Calculated properties

trigonal Ge$_2$PbSn (space group P3m1) was studied in PET-OMAD-S (machine-learned potential), where its volume equals 30.1 Å3/atom. IrPtSi2 (space group Pmn21) was studied in PET-OMat-S (machine-learned potential), where its volume equals 14.9 Å3/atom. cubic Pb$_4$SeTe$_3$ (space group Pm$\bar{3}$m) was studied in GFN1-xTB (tight binding), where its volume equals 29.2 Å3/atom. orthorhombic CoMnSi (space group Pnma) was studied in PET-OMat-S (machine-learned potential), where its volume equals 11.9 Å3/atom. In experiments on CoMnSi (Pnma), the volume is 12.27 Å³/atom (diffraction). Within PBEsol+D3, Mg2CdS3 (space group Cmc21) is found to have a volume of 23.2 Å3/atom. orthorhombic AsIn$_3$P$_2$ (space group C222$_1$) was studied in PBE, where its volume equals 27.4 Å3/atom. tetragonal Ga$_3$Zr (space group I4/mmm) was studied in LDA, where its volume equals 16.5 Å3/atom. In experiments on it, the volume is 17.21 Å³/atom (diffraction). cubic Al$_4$As$_3$Sb (space group P$\bar{4}$3m) was studied in PBEsol, where its volume equals 24.4 Å3/atom.